Within PBEsol, F₈Ga₂Hf (space group C2/m) is found to have a hole eff. mass (directional harmonic avg.) of 1.551 m_e, a Hill shear modulus of 20.98 GPa, a polycrystalline Young's modulus (Hill) of 55.20 GPa, a polycrystalline Poisson's ratio ν (Hill average) of 0.316 and a longitudinal wave velocity of the polycrystalline aggregate of 3.961 km/s.

C₂GeSi (space group R3m) (under 3 GPa pressure) was studied in GFN1-xTB (tight binding), where its electronic density of states near the Fermi level (within about 0.2 eV) equals 0.199 states/eV per atom.

CdPb₄S₅ (space group R3̄m) was studied in PET-MAD-S 1.6 (machine-learned potential), where its cell volume per atom equals 25 A^3/atom.

Ca2Cu2ZnO2S2 (space group I4/mmm) was studied in SevenNet-l3i5+D3(BJ) (machine-learned potential), where its cell volume per atom equals 14 A^3/atom.

Mg₂S₂SnTe (space group P3m1) was studied in SCAN, where its calculated min. direct gap equals 1.860 eV.

GeHgSr₂ (space group P4/mmm) (P4/mmm atomic arrangement with 67% mixed pairs) was studied in PBEsol, where its cell volume per atom equals 29 A^3/atom.

Within r2SCAN, C₃Fe₆N₂ (space group R3̄m) (under 2 GPa pressure) is found to have a cell volume per atom of 9 A^3/atom.

MgNiAg4Si2S8 (space group Amm2) was studied in HSE06 (remark: doubtful: it includes the strain energy of another functional's geometry), where its enthalpy of formation equals -0.6 eV atom⁻¹.

Within r2SCAN, Cd₂In₃VZn (space group C2/m) is found to have a cell volume per atom of 21 A^3/atom.

Within PBEsol, C₃Nb₃Ta (space group R3m) is found to have an electronic density of states near the Fermi level (within about 0.2 eV) of 0.386 states/eV per atom.

Within PBEsol, Co₃Ni (space group P6₃/mmc) is found to have a net spin moment of 1.4 μB/atom.

Pb3HgTe4 (space group P4/mmm) (at 2 GPa) was studied in r2SCAN, where its relative change in volume ΔV/V0 equals -4.226 %.

MoNi₂Ti₄W (space group P4/mmm) was studied in SevenNet-l3i5 (machine-learned potential), where its cell volume per atom equals 15 A^3/atom.

Within rVV10, C10H15N3S8 (space group P1) is found to have a cell volume per atom of 13 A^3/atom.

Within r2SCAN, RhSSi (space group P2₁/c) is found to have an enthalpy of formation of -0.6 eV atom⁻¹.

Zr2WSi2 (space group P4/mbm) (+0.8% biaxial strain in the (001) plane) was studied in r2SCAN, where its electronic density of states near the Fermi level (within about 0.2 eV) equals 0.304 states/eV per atom, its E_strain equals 2.398 meV/atom and its mean in-plane normal stress in the tension-positive convention equals 2.811 GPa.

As measured, Se (amorphous) at ambient pressure has a refractive index of 2.4969 (at 1152 nm, 294 K). Se (space group R-3m) (at 1.5 GPa) was studied in revTPSS, where its optical constant n at 193 nm equals 1.755 and its extinction coefficient k at 193 nm equals 1.059.

Within r2SCAN, Hf2Co6C (space group Fm-3m) (no spin) is found to have an electronic density of states near the Fermi level (within about 0.2 eV) of 0.919 states/eV per atom.

TlNiGaF6 (space group P312) was studied in optB88-vdW, where its enthalpy of formation equals -2.4 eV atom⁻¹.

SSn₅Te₄ (space group Imm2) was studied in PBEsol, where its unit-cell parameter a equals 4.371 Å, its unit-cell edge length b equals 30.87 Å, its unit-cell parameter c equals 4.457 Å, its ρ equals 6.274 g/cc, its mean nearest-neighbor separation equals 2.968 Å and its shortest S–neighbor distance in the first coordination shell equals 2.772 Å.

C₈H₇BrO₂ (space group P1̄) (under 4 GPa pressure) was studied in r2SCAN+D4, where its calculated band gap equals 2.3 eV.

Within MACE-MPA-0+D3(BJ) (machine-learned potential), AlCr₂LuO₆ (space group R3) (with the lattice vectors of ScCr₂AlO₆) is found to have a B0 of 245 GPa.

Ba₂BiO₂PTe₃ (space group Cm) was studied in r2SCAN (remark: doubtful), where its average electron effective mass equals 0.78 m_e.

Al₂CuNi₂Pt (space group Amm2) was studied in HISS, where its calculated band gap equals 0.0 eV.

Within MS-PBEl, Na₂Se₄SnZn (space group I4̄2m) (remark: doubtful) is found to have an average electron effective mass of 0.23 m_e.

Ni₂Si (space group Fm3̄m) (with the lattice vectors of Pd₂Si) was studied in optB86b-vdW, where its electronic density of states near the Fermi level (within about 0.2 eV) equals 0.848 states/eV per atom, its average Fermi velocity equals 3.934 10⁵ m/s and its largest atomic spin magnetic moment equals 0.000 μ_B.

Within r2SCAN, AgTiSnS4 (space group Imma) is found to have a cell volume per atom of 21 A^3/atom.

Within LDA, C₆H₆INO (space group P2₁) (under 1.5 GPa pressure) (remark: doubtful: the cell may not be fully relaxed) is found to have an average electron effective mass of 4.95 m_e.

In experiments on SSb2Se2 (alloy, Pnma), the band gap is 1.25 eV (nanostructure, optical absorption). SSb₂Se₂ (space group R3m) was studied in HSE12s, where its calculated min. direct gap equals 0.671 eV.

Within MACE-MPA-0 (machine-learned potential), BaCaOSb₂Sr₂ (space group I4mm) (remark: without LO-TO splitting) is found to have a highest optical phonon frequency at Γ of 255 cm⁻¹.

Within PBEsol+SOC, GeLa₃N (space group Pm3̄m) is found to have an electronic density of states near the Fermi level (within about 0.2 eV) of 0.620 states/eV per atom.

Within B1WC, BaSb3 (space group P21/c) is found to have a calculated min. direct gap of 1.298 eV.